Simulation summary

Q: What does GGA-PBE give for zinc-blende GaSb?
A: The shear modulus (Hill average) is 28.93 GPa, the Young's modulus (Hill average) is 71.41 GPa and the energy relative to the wurtzite structure is -12.59 meV/atom.
When it is measured, the shear modulus is 34.2 GPa (isotropic average of measured elastic constants) and the Young's modulus is 76 GPa (cubic, 298 K).

Q: What does PET-OMat-S (machine-learned potential) give for SrAl2Ag (P4/mmm)?
A: The volume is 22 Å³ per atom.